Computed values

- TaSbI in #156: PBE+D3(BJ) DOS within ~0.2 eV of E$_{F}$ 0.717 states/eV per atom, mean Fermi speed 4.185 10⁵ m/s
- Nb$_{2}$O$_{5}$ (niobium pentoxide) in #65, uniaxially strained by -2.4% along [100]: SevenNet-l3i5 (machine-learned potential) V/N 14.3 Å3/atom; vs observed: unstrained Nb2O5 (C2/c): volume = 11.91 Å³/atom (diffraction)
- MoNbS$_{3}$Se in #156, +3.6% (0001) biaxial strain, out-of-plane dimension fixed: PBE+D3(BJ) DOS within ~0.2 eV of E$_{F}$ 0.481 states/eV per atom, strain energy E$_{s}$ 33.50 meV per atom, mean in-plane stress σ$_{∥}$ (positive = tensile) 7.766 GPa
- Mo$_{3}$WS$_{3}$Te$_{5}$ in #6, -1.6% equibiaxial strain in (001): rev-vdW-DF2 (remark: doubtful) m$_{e}$* 0.55 m₀
- theta-tantalum nitride, +1.5% equibiaxial strain in (0001): GGA-PBE lowest Γ-point phonon frequency excluding acoustic modes (imaginary reported as negative) 493.1 cm-1
- W$_{4}$S$_{7}$Se in #6, uniaxially strained by +1% along [010]: PBE0@PBE theoretical E$_{g}$^dir 2.601 eV
- AlGa$_{5}$P$_{4}$As$_{2}$ in #156, uniaxially strained by -1.6% along [11$\bar{2}$0]: WC direction-averaged hole mass m$_{h}$ (harmonic mean) 0.163 m₀
- Al$_{3}$Ag in #123: GGA-PBE DOS within ~0.2 eV of E$_{F}$ 0.365 states/eV per atom
- SmFe2Ni in R-3m: GGA-PBE formation energy from the elements -0.08 eV atom⁻¹
- Zn$_{3}$Mg$_{2}$STe$_{4}$ in #8: GGA-PBE average of the 4 shortest interatomic distances from the Zn site 2.633 angstrom
- B$_{3}$PAs$_{2}$ in #44, +1.6% equibiaxial strain in (100): PBEsol+D3(BJ) V/N 13.0 Å3/atom
- Ni$_{6}$Pd in #71: PET-OMat-S (machine-learned potential) lowest Γ-point phonon frequency excluding acoustic modes (imaginary reported as negative) 85.54 cm-1
- MoW$_{7}$ in #12, -2.4% equibiaxial strain in (001): r2SCAN meta-GGA longest W bond length in the first coordination shell 2.795 angstrom, out-of-plane strain ε$_{⊥}$ for the (001) orientation 2.159 %
- alpha-berlinite (aluminum phosphate): MACE-MPA-0 (machine-learned potential) V/N 14.0 Å3/atom; vs observed: volume = 12.89 Å³/atom (diffraction)
- LiSiH$_{3}$O$_{3}$ in #33: PBE+D3(BJ) mass density 1.766 g cm⁻³, average nearest-neighbor distance 1.369 angstrom, cell length a 10.54 angstrom, unit-cell edge length b 6.059 angstrom, cell parameter along the c axis 5.068 angstrom, average first-shell bond length around the Si site 1.472 angstrom
- marcasite-type ruthenium diantimonide: r2SCAN meta-GGA V/N 21.5 Å3/atom; vs observed: volume = 21.05 Å³/atom (diffraction)